We ran MS2 on MgO and found that its B0 is 167 GPa. In experiments on MgO (Fm-3m), the bulk modulus is 163 GPa (periclase).
When Ba4Ga4SnSe12 (P-42_1c) is calculated with RPBE, the cell parameter a is 14.187 angstrom and the lattice parameter c is 6.667 angstrom. Experimentally, it has a = 13.607, c = 6.51 Å (tetragonal).
We ran BLYP on YAG (Y3Al5O12) and found that its optical dielectric constant is 3.54. Experiment gives it an electronic permittivity of 3.5 (garnet).
When jalpaite (Ag3CuS2) is calculated with r2SCAN+D4, the formation energy is -0.1 eV atom⁻¹.
When hexagonal close-packed Os is calculated with BEEF-vdW, the volume per atom is 14 Å³ per atom. As measured, it has a volume of 13.99 Å³/atom (diffraction).
When ZrSnS3 (Pnma) is calculated with RPBE (remark: it relaxed far from the starting structure; without LO-TO splitting), the highest optical phonon frequency at Γ is 314 cm⁻¹. Experimentally, it has a highest zone-centre phonon of 331.5 cm⁻¹ (single crystal, 5 K, Raman).
When ferroelectric LiTaO3 (R3c) is calculated with revPBE, the computed minimum direct band gap is 3.81 eV. In experiments on it, the smallest direct gap is 4.9 eV (298 K).
We ran r2SCAN+rVV10 on monoclinic NaSbS2 (C2/c) and found that its energy of cohesion is 3.33 eV atom⁻¹.